1. Ta2BP (space group R-3m): r2SCAN DOS near E_F (about ±0.2 eV) 0.357 states/eV per atom, mean carrier speed at the Fermi energy 4.693 10⁵ m/s
2. (11-20)-oriented AgBiPI surface (space group #160), 8.1 Å thick film: PBEsol+D3(BJ) conduction band minimum below the vacuum level 4.20 eV
3. LaSi2NbO8 (space group #119): HSE06@PBE calculated band gap 4.35 eV
4. Hf2TiC3 (space group Immm), (010) surface, 9.0 Å film: PBEsol average distance from each atom to its closest neighbor 2.202 angstrom, film thickness measured between the outermost atomic centers 6.832 angstrom, separation of the closest pair of atoms 2.121 angstrom
5. Hf2CSi (space group Pmn21), (100) surface, 6.4 Å film: r2SCAN (remark: doubtful: it includes the strain energy of another functional's geometry) surface formation energy 2.04 J/m²
6. palladium silicide (Pd2Si) (space group #189), (10-10) surface, 5.6 Å thick film: revPBE (remark: doubtful: it includes the strain energy of another functional's geometry) surface formation energy 1.38 J/m²
7. aluminum nitride (AlN), (0001)-oriented slab, roughly 15 Å in thickness, outermost Al sites occupied by In: LDA calculated band gap 0.38 eV
8. (10-10)-oriented ordered Ga0.5Al0.5 surface (space group #166), 8.3 Å thick film: PBEsol calculated band gap 0.00 eV
9. WSiGe (space group #59): PBE lattice parameter a 3.282 angstrom, b 8.068 angstrom, c lattice constant 6.592 angstrom
10. SnSiO4 (space group P21/c), (010) surface, 6.8 Å film: RPBE+D3 (remark: doubtful: it includes the strain energy of another functional's geometry) surface formation energy 1.17 J/m²
11. ordered Ge0.25Si0.75 (space group #187): GFN1-xTB (tight binding) calculated HOMO-LUMO gap 0.106 eV
12. pyrite-type silicon diphosphide (space group #205): r2SCAN lattice parameter a 5.720 angstrom [measured: a = 5.704 Å (cubic pyrite-type, powder X-ray diffraction)]
13. YLuO3 (space group #156): revPBE (remark: doubtful: it includes the strain energy of another functional's geometry) formation energy from the elements -3.38 eV atom⁻¹
14. (110)-oriented zincblende zinc selenide surface, 12.2 Å thick film: PBE E_vac − E_VBM 5.70 eV [measured: ionisation energy = 6.82 eV ((110) face, photothreshold)]
15. (11-20)-oriented TiMo3C2N2 surface (space group #164), 7.1 Å thick film: r2SCAN DOS near E_F (about ±0.2 eV) 0.550 states/eV per atom
16. (100)-oriented YZnAsO surface (space group #129), 7.9 Å thick film: PBEsol conduction band minimum below the vacuum level 2.75 eV
17. Be12Ti (space group C2/m): LDA DOS near E_F (about ±0.4 eV) 0.214 states/eV per atom
18. (11-20)-oriented FeNi surface (space group #187), 6.3 Å thick film: PBE DOS near E_F (about ±0.2 eV) 1.047 states/eV per atom, spin polarization near the Fermi level -71.02 %, largest on-site spin moment 2.992 μB
19. KSnAs, (10-10) film, about 7 Å thick: PBEsol lattice parameter a 4.099 angstrom, b 12.69 angstrom, average distance from each atom to its closest neighbor 2.844 angstrom, thickness between the outermost atoms 6.132 angstrom
20. Si2GeO6 (space group C2): RPBE (remark: doubtful: it includes the strain energy of another functional's geometry) formation energy referenced to the P3221 phases of SiO2 and GeO2 12.86 meV atom⁻¹
21. Ge4BiSb3Te10 (space group #6): PBEsol formation energy from the elements -0.08 eV atom⁻¹
22. ordered Cd0.5Zn0.5Cl2 (space group #12): PBE+D3(BJ) volume per atom 23.1 Å^3/atom
23. (11-20)-oriented ordered Ga0.5Al0.5P surface (space group #156), 7.8 Å thick film: HSE06@PBE E_vac − E_VBM 6.14 eV
24. CuZnCl4 (space group P-4m2), neutral Zn-on-Cu antisite, 24-atom cell: PBE+D3(BJ) mean outward displacement of first-shell atoms from the defect site 0.037 angstrom, max. displacement of host atoms 0.042 angstrom
25. titanium orthosilicate (TiSiO4) (space group #44), (110) surface, 14.6 Å thick film: PBEsol surface formation energy 1.29 J/m²
26. Nb4TaVC2N4 (space group Cm): r2SCAN density 8.838 g/cm^3, average distance from each atom to its closest neighbor 2.206 angstrom, lattice parameter a 5.908 angstrom, b 5.667 angstrom, c lattice constant 7.814 angstrom, cell angle beta (conventional cell) 100.9 °
27. Ta5NbN3 (space group #8), neutral Nb-on-Ta antisite defect (site 3 of 3), vs. pure elements, 27 atoms/cell: PBE defect formation energy -0.06 eV
28. (100)-oriented ZrOSe surface (space group #129), 9.1 Å thick film: PBE conduction band minimum below the vacuum level 4.13 eV
29. WMoSe4 (space group Pm), sheet, 1 layer: HSE06@PBE conduction band minimum below the vacuum level 3.30 eV
30. PtNiTe2 (space group R3m): PBE (remark: doubtful: it includes the strain energy of another functional's geometry) formation energy from the elements -0.22 eV atom⁻¹
31. rhombohedral alite (tricalcium silicate), N substituting for O (site 1 of 9), on 1 of 15 sublattice sites: PBEsol cell spin magnetic moment 1 μB, largest on-site spin moment 0.407 μB
32. (001)-oriented rocksalt lithium chloride surface (space group #225), 12.9 Å thick film: PBE average distance from each atom to its closest neighbor 2.524 angstrom, film thickness measured between the outermost atomic centers 10.43 angstrom, separation of the closest pair of atoms 2.453 angstrom